Task: estimate the HSE06 result for the (100) surface of Hf₂ZrNbN₄ in I4̄m2, tetragonal (4.5 Å thick).
Answer: E_vac − E_F 2.5 eV

Q: What does PBEsol give for the (100) surface of LaIrAl₃ in I4mm, tetragonal (6.4 Å thick)?
A: The E_vac − E_F is 3.9 eV.

Task: estimate the r2SCAN+SOC result for the (101) surface of LaPdBi2 in P4/nmm (8.4 Å film).
Answer: E_vac − E_F 4.1 eV

Q: What does HSE06 give for the (101̄0) surface of YPd₂Si in P6₃/mmc, hexagonal (7.3 Å thick)?
A: The E_vac − E_F is 3.7 eV.

Q: What does N12 give for the (110) surface of WSb₂S in C2/m, monoclinic (6.3 Å thick)?
A: The E_vac − E_F is 4.2 eV.

Task: estimate the r2SCAN+rVV10 result for the (112̄0) surface of AlB2-type CrB₂ in P6/mmm, hexagonal (4.4 Å thick) (remark: doubtful).
Answer: E_vac − E_F 5.8 eV
Experiment gives CrB2 (P6/mmm) a work function of 3.1 eV (thermionic emission).

Task: estimate the HISS result for the (001) surface of Ag₈Sn in I4/mmm, tetragonal (8.1 Å thick) (remark: doubtful).
Answer: E_vac − E_F 4.3 eV

Q: What does r2SCAN give for the (112̄0) surface of Y₂C in P3̄m1, trigonal (7.1 Å thick)?
A: The E_vac − E_F is 2.8 eV.
Experiment gives Y2C (R-3m) a work function of 2.9 eV (polycrystal, photoelectron spectroscopy).